First-principles data

PBE run on fluorite-type O₂Sn in Fm3̄m, no. 225 finished: volume = 11.2 Å³/atom [measured: O2Sn (P42/mnm): volume = 11.92 Å³/atom (diffraction)]
PET-OMAD-S+D3(BJ) (machine-learned potential) run on AlAsGa₂N₄ in Pm, no. 6 finished: volume = 11.5 Å³/atom
PBE run on AuC₂MnO₆ in R3̄, no. 148 finished: volume = 11.3 Å³/atom
GFN1-xTB (tight binding) run on HfN₄Si₂ in P2₁/m, no. 11 finished: volume = 12.8 Å³/atom